DFT results

* AgCuAl2Te4 (silver copper aluminum telluride) in I-42m, no. 121: HSE theoretical bandgap 1.47 eV
* CsYIn2I4Br2 in P1, +2% uniaxial strain along [001]: HSE theoretical bandgap 2.97 eV
* Ca2Hf3O8 (calcium hafnium oxide) in C2/m, no. 12, +0.75% shear strain between [100] and [010]: TPSSh theoretical bandgap 5.24 eV
* SrNbNO2 in I4cm, no. 108, +1% uniaxial strain along [110], other dimensions held: HSE theoretical bandgap 2.75 eV [experiment: unstrained SrNbNO2 (alloy, I4/mcm): band gap 1.9 eV (optical absorption edge)]